{"compound": "ordered Ta₀.₅Nb₀.₅C(100)", "space_group": "C2/m, monoclinic", "system": "11.1 Å thick layer", "method": "RPBE", "density of states within about 0.2 eV of the Fermi level [states/eV per atom]": 0.282}
{"compound": "chromic anhydride (CrO₃)", "space_group": "Ama2, orthorhombic", "system": "vanadium-for-Cr substitution, 25% V substitution", "method": "SCAN", "net spin moment of the cell [μB]": 1, "largest spin moment on one atom [μB]": 0.411}
{"compound": "Ag₂CuIn₈Ni", "space_group": "P422, tetragonal", "method": "DFT (PBEsol)", "volume [Å³ per atom]": 20.1}
{"compound": "Mo₂Ta₃W", "space_group": "Amm2, orthorhombic", "method": "r2SCAN meta-GGA", "density of states within about 0.4 eV of the Fermi level [states/eV per atom]": 0.672}
{"compound": "Ni₃Pb₂S₂", "space_group": "R3̄m, rhombohedral", "system": "P_S center, 25% P substitution", "method": "DFT (PBEsol)", "lattice constant a [Å]": 5.489, "lattice constant c [Å]": 13.68, "mean distance from the doped site to its 3 nearest neighbours [Å]": 2.180, "change in volume per atom [%]": -1.340}
{"compound": "PdPtTe₄(001)", "space_group": "P2₁/c, monoclinic", "system": "6.6 Å thick layer", "method": "DFT (PBEsol)", "mean distance to the nearest neighbour [Å]": 2.678, "distance between the film's outermost nuclei [Å]": 5.081, "shortest distance between two atoms [Å]": 2.667}
{"compound": "Mo₂Nb₂W₃", "space_group": "C2/m, monoclinic", "method": "DFT-LDA", "volume [Å³ per atom]": 15.6}
{"compound": "Hf6FeSb2", "space_group": "P-62m", "method": "SCAN", "volume [Å³ per atom]": 19.9}
{"compound": "elemental iron (Fe)", "space_group": "Fm3̄m, cubic", "system": "(001) slab, 18.7 Å thick layer", "experimental value": "Fe (Im-3m): work function = 4.67 eV ((001) face)", "method": "DFT (PBE)", "remark": "doubtful", "work function [eV]": 4.92}
{"compound": "palladium (Pd)", "system": "thin film exposing the (111) face, approximately 11 Å thick, with Au on the outermost Pd sites", "method": "MS2", "work function [eV]": 5.29}
{"compound": "Fe₃Mn₂", "system": "thin film exposing the (001) face, ~13 Å thick ({310} of the parent cubic lattice), outermost Mn replaced by Ti", "method": "r2SCAN meta-GGA", "remark": "doubtful", "work function [eV]": 3.56}
{"compound": "TiB", "space_group": "Pnma", "system": "(001) surface, 6.8 Å film", "method": "DFT-LDA", "density of states within about 0.2 eV of the Fermi level [states/eV per atom]": 0.832}
{"compound": "ordered AlSe₀.₆₂₅S₀.₃₇₅", "space_group": "Pm, monoclinic", "system": "Ge_Al center (site 7 of 8), sublattice concentration 1/16", "method": "PBE+D3(BJ)", "lattice constant a [Å]": 6.320, "lattice constant b [Å]": 3.654, "lattice constant c [Å]": 16.09, "mean distance from the doped site to its 4 nearest neighbours [Å]": 2.496, "change in volume per atom [%]": -1.112}
{"compound": "muriate of potash (KCl)", "system": "(001) slab, 9.4 Å thick layer", "method": "DFT (PBEsol)", "mean distance to the nearest neighbour [Å]": 3.099, "distance between the film's outermost nuclei [Å]": 6.247}
{"compound": "PdPtS₂Se₂(001)", "space_group": "P2₁/c, monoclinic", "system": "8.4 Å thick layer", "method": "TPSS", "electron affinity [eV]": 4.62}
{"compound": "CaNa₃Se₄Y", "space_group": "P4̄3m, cubic", "system": "Ti_Y center, sublattice concentration 1/4", "method": "DFT (PBEsol)", "net spin moment of the cell [μB]": 1, "largest spin moment on one atom [μB]": 0.952}
{"compound": "Al3BN4", "system": "sheet", "method": "TPSS", "remark": "doubtful: the cell and its end members may not have kept one structure", "energy of mixing from BN and AlN as such sheets [meV/atom]": 195.3}
{"compound": "BrCl₃H₈Li₄O₄", "space_group": "Pm, monoclinic", "method": "HSE06@PBE", "calculated band gap [eV]": 6.51}
{"compound": "ordered Ge₀.₇₅Si₀.₂₅", "space_group": "P3m1, trigonal", "system": "neutral V_Ge center (site 5 of 9), 36-atom simulation cell", "method": "DFT (PBEsol)", "calculated gap between filled and empty levels [eV]": 0.000}
{"compound": "Bi₂SeTe₂", "system": "2D sheet", "method": "HSE06 hybrid DFT", "electron affinity [eV]": 4.52}
{"compound": "LiSc(100)", "space_group": "P4/nmm, tetragonal", "system": "6.4 Å thick layer", "method": "DFT (PBEsol)", "surface energy [J/m²]": 0.87}
{"compound": "Al₂CuIr", "space_group": "Cmme, orthorhombic", "system": "Pb_Al center (12-fold site), sublattice concentration 1/16", "method": "r2SCAN meta-GGA", "density of states within about 0.4 eV of the Fermi level [states/eV per atom]": 0.138}
{"compound": "B19 PtTi", "system": "neutral Pt_Ti center, Ti-rich case, periodic cell with 32 atoms", "method": "r2SCAN meta-GGA", "formation energy [eV]": 2.28}
{"compound": "ordered Mg₀.₅Zn₀.₅O", "space_group": "R3̄m, rhombohedral", "system": "neutral V_O center (next to 6 Mg), supercell size: 32 atoms, reference: pure elements", "method": "r²SCAN+D4", "formation energy [eV]": 7.46}
{"compound": "Pt₈Ti", "space_group": "I4/mmm, tetragonal", "method": "DFT (PBE)", "density of states within about 0.2 eV of the Fermi level [states/eV per atom]": 0.955}
{"compound": "WRuSi", "space_group": "P-62m", "method": "DFT (PBE)", "formation energy [eV per atom]": -0.23}
{"compound": "BiNa₃O₄", "space_group": "P2/c, monoclinic", "experimental value": "a = 5.871, b = 6.696 Å (diffraction, on the paper's own axes)", "method": "r2SCAN meta-GGA", "lattice constant a [Å]": 5.827, "lattice constant b [Å]": 6.668, "lattice constant c [Å]": 5.652}
{"compound": "WC-type molybdenum monocarbide(112̄0)", "system": "8.8 Å thick layer", "method": "DFT (PBEsol)", "remark": "doubtful: it includes the strain energy of another functional's geometry", "surface energy [J/m²]": 3.70}
{"compound": "ordered MgSe₀.₄Te₀.₆(100)", "space_group": "C2/m, monoclinic", "system": "13.7 Å thick layer", "method": "r2SCAN meta-GGA", "calculated smallest direct gap [eV]": 1.762}
{"compound": "tetragonal tungsten silicide", "method": "DFT-LDA", "density of states within about 0.2 eV of the Fermi level [states/eV per atom]": 0.085}
{"compound": "Mg", "space_group": "Fm-3m", "system": "neutral O interstitial, 27-atom cell, from the pure elements", "method": "DFT (PBEsol)", "formation energy [eV]": -4.10}
{"compound": "S₂Se₂SnZr", "space_group": "P3m1, trigonal", "system": "As_S center (site 1 of 2), 12.5% As substitution", "method": "PBE0", "remark": "doubtful", "net spin moment of the cell [μB]": 0.499, "largest spin moment on one atom [μB]": 0.096}